B2WZr in Amm2 by PBE -> volume per atom 12 A^3/atom
Au3Fe4Pt9 in Pm-3m by r2SCAN -> EFM − E_min (minimum over collinear and non-collinear orders) 91 meV per magnetic atom
NaNbSe2 in R3m by HSE06 -> computed electronic band gap 1.0 eV
Au2Cl4Pt in C2/m by r²SCAN+rVV10 -> mass per unit volume 7.41 g/cc, decomposition energy (negative if stable) 53 meV per atom, cohesive energy 3.12 eV per atom
Cl3KMn in P4/mbm by r²SCAN+U fit to orders, Monte Carlo -> Néel point from a spin-model fit to magnetic orders 84 K; vs observed: Cl3KMn (phase not stated): Néel temperature 100 K (magnetic resonance)
InCl in Fm-3m by r²SCAN+rVV10 -> volume per atom 32 A^3/atom; vs observed: InCl (P213): volume 29.56 Å³/atom (diffraction)
P7Sn in R-3, gap: HSE06, wavelength: 589, thickness: 500 by r²SCAN with independent particles and HSE06's gap, where absorption reaches 1 per μm -> photon energy at which the absorption coefficient reaches 1 μm⁻¹ 2.33 eV
KSn2IrS6 in C2/m by r2SCAN -> decomposition energy (negative if stable) 8 meV per atom
LaScS3 in Pnma by r2SCAN -> mass per unit volume 4.07 g/cc, decomposition energy (negative if stable) -25 meV per atom, cohesive energy 5.76 eV per atom
RaPdI4 in P21/c by HSE06 -> computed minimum direct band gap 2.28 eV
Cl6FeMn2 in P4_2/mnm by r²SCAN+U+rVV10 -> maximum altermagnetic splitting ΔE_max 0.64 eV, mean altermagnetic band splitting 0.109 eV, energy gain of the most stable altermagnetic configuration over the lowest non-altermagnetic one 10.8 meV per magnetic atom
B2Cr3Mn in F222 by r2SCAN -> mass per unit volume 6.92 g/cc, decomposition energy (negative if stable) 64 meV per atom, cohesive energy 4.58 eV per atom, electronic density of states at the Fermi level N(EF) 0.56 per eV per atom
VReCl6 in R3, transition: Néel by r²SCAN linear response, mean field -> mean-field Néel temperature T_N from linear-response theory 530 K
Li7ZnSi in P3m1 by PBE -> volume per atom 16 A^3/atom
FFeO in P-6m2 by r²SCAN+U -> total magnetic moment per atom 0.0 μ_B/atom
Rb2VRh3As4 in Cmme by r²SCAN+rVV10 -> mass per unit volume 6.09 g/cc, decomposition energy (negative if stable) 27 meV per atom, cohesive energy 4.28 eV per atom, electronic density of states at the Fermi level N(EF) 0.29 per eV per atom